Calculated properties

Crystal	Space group	Functional	Result	observed
palladium(II) selenide	#186	r2SCAN	volume 22.0 Å3/atom	PdSe (P42/mbc): volume = 19.50 Å³/atom (153 K, diffraction)
HfMoN2	#164	PBEsol	formation energy -1.01 eV atom⁻¹	-
Er6Ni2Ga	#71	PBE	volume 23.7 Å3/atom	-
lithium tetraiodoaluminate	#115	r2SCAN	computed band gap 0.42 eV	-